DFT results

Within PBEsol, triclinic Ru3As7P5 [P1] (uniaxially strained by +3% along [010], zero transverse strain) (remark: doubtful) is found to have a one-third of the trace of the high-frequency dielectric tensor of 21.62 and a n_avg (long-wavelength limit, mean over directions) of 4.649.
Cd5ZnSSe5 [R3] (+1% biaxial strain in the (0001) plane, other dimensions held) was studied in HSE12s, where its lowest ω_opt(Γ) (< 0 if imaginary) equals 42.09 cm⁻¹.
tetragonal NbFe4 [I4/mmm] was studied in r2SCAN+SOC, where its D(E) averaged from about 0.2 eV below to about 0.2 eV above EF equals 0.717 states/eV per atom, its max. atomic spin moment ms equals 2.786 μB and its largest single-atom μ_orb (magnitude) equals 0.043 μB.
Within r2SCAN+SOC, HfNbZnC [P-3m1] is found to have a D(E) averaged from about 0.2 eV below to about 0.2 eV above EF of 0.574 states/eV per atom.
Within r2SCAN, monoclinic molybdenum diarsenide [C2/m] (at a pressure of 5 GPa) is found to have an atomic volume of 16.5 Å³ per atom. In the lab, MoAs2 (C2) at ambient pressure shows a volume of 16.77 Å³/atom (diffraction).
Within r2SCAN+SOC, rhombohedral Ag3AuSe2 [R32] (-2% [11-20] uniaxial strain) is found to have an atomic volume of 22.2 Å³ per atom. In experiments on unstrained Ag3AuSe2 (I4132), the volume is 20.62 Å³/atom (diffraction).
Within r2SCAN, tetragonal AgCu2Br4 [I-4] is found to have a D(E) averaged from about 0.2 eV below to about 0.2 eV above EF of 1.001 states/eV per atom.
CaMgSn [P4/nmm] was studied in r2SCAN (remark: doubtful: the gap is so narrow that the bands may be crossed or inverted), where its computed band gap equals 0.08 eV.